Calculated properties

compound, space group, system, method, remark, result, experimental value
As2BiPPd4Sr2, P4mm, -, PBE, -, mean density of states in a window of roughly ±0.4 eV centred on E_F 0.477 states/eV per atom, -
HfMoNi2Si8, P2/m, -, PET-OMat-S (machine-learned potential), -, bulk modulus B 137 GPa, -
copper disulfide, Pa-3, "substitutional P on the S site, 1 in 16", MS2, -, mean density of states in a window of roughly ±0.4 eV centred on E_F 0.488 states/eV per atom, -
(001) rock-salt lead telluride surface, -, 6.6 Å film, PBE, -, average nearest-neighbor distance 3.026 Å; film thickness measured between the outermost atomic centers 3.353 Å; shortest interatomic distance 3.026 Å, -
Cd2Co2MgO6Zn, Cm, -, PBEsol, doubtful: it includes the strain energy of another functional's geometry, formation energy -1.20 eV atom⁻¹, -
(010) intermetallic WMo2 surface, Cmmm, 6.6 Å film, LDA, -, γ_surf 3.51 J/m^2, -
TiMoC2 (titanium molybdenum carbide), R-3m, "substitutional B on the C site, 1 in 14", PBEsol, -, mean density of states in a window of roughly ±0.4 eV centred on E_F 0.349 states/eV per atom, -
HfZrTi2O8 (hafnium zirconium titanium oxide), I-4, -, PBEsol, -, atomic volume 10.5 Å^3/atom, -
orthorhombic germanium monosulfide, -, "two-dimensional (2D) nanosheet, 1 layer", rev-vdW-DF2, -, E_vac − E_VBM 5.22 eV, "GeS (orthorhombic layered, Pnma): ionisation energy = 5.74 eV (XPS)"
HfTi2N3 (hafnium titanium nitride), P-3m1, "(10-10)-oriented surface, 10.6 Å film", AM05, -, mean density of states in a window of roughly ±0.2 eV centred on E_F 0.442 states/eV per atom, -
(111) antifluorite lithium telluride surface, -, 11.3 Å film, HSE06@PBE, -, calculated E_gap 3.52 eV, -
SSb4SeTe4, -, "substitutional Sn on the Sb site (site 4 of 4) in a sheet, 1 in 8", PBEsol, doubtful, net spin magnetisation per cell 0.365 μ_B; largest atomic spin magnetic moment 0.043 μ_B, -
(11-20) ordered HgS0.5Te0.5 surface, R3m, 8.8 Å film, PBEsol, -, E_vac − E_CBM 4.51 eV, -
(010) AsGa2InP2 surface, Imm2, 18.0 Å film, LDA, -, "calculated direct gap E_g,dir 0.778 eV", -
(11-20) CaF2HfO2 surface, R3m, 5.5 Å film, LDA, -, E_vac − E_CBM 2.90 eV, -
C3Si5, P1, "neutral Si vacancy (next to 4 C), 32-atom cell", PBEsol, doubtful: it relaxed to a cell whose proportions differ from the given one's by over 8%, mean density of states in a window of roughly ±0.4 eV centred on E_F 0.107 states/eV per atom, -
ordered Ga0.5Al0.5Sb, Pmc2_1, -, SevenNet-l3i5 (machine-learned potential), -, formation energy -0.15 eV atom⁻¹, -
indium monotelluride, P-6m2, "two-dimensional (2D) nanosheet, 1 layer", PBEsol, -, E_vac − E_VBM 5.45 eV, -
gallium(II) sulfide, P-6m2, -, r2SCAN+D3(BJ), -, electron effective mass m* 0.52 m_0, -
TiNiGe2 (titanium nickel germanide), Pmn2_1, "(010)-oriented surface, 11.8 Å film", PBE, -, work function φ 3.99 eV, -
intermetallic Mn3In, P-6m2, -, r2SCAN, -, magnetization M 2.49 μB/atom, "Mn3In (gamma-brass (D8_2) type, I-43m): saturation moment per atom = 0.038 μB (77 K)"
InSbSeTe2, Pm, -, PET-MAD-S 1.6+D3(BJ) (machine-learned potential), -, bulk modulus B 32 GPa, -
(11-20) ordered Si0.5Ge0.25Sn0.25 surface, P3m1, "4.1 Å film, hydrogen-capped", PBEsol, -, "calculated direct gap E_g,dir 2.859 eV", -
4H-silver, P6_3/mmc, -, PBE+rVV10L, -, mean density of states in a window of roughly ±0.2 eV centred on E_F 0.276 states/eV per atom; average v_F 13.62 10⁵ m/s, -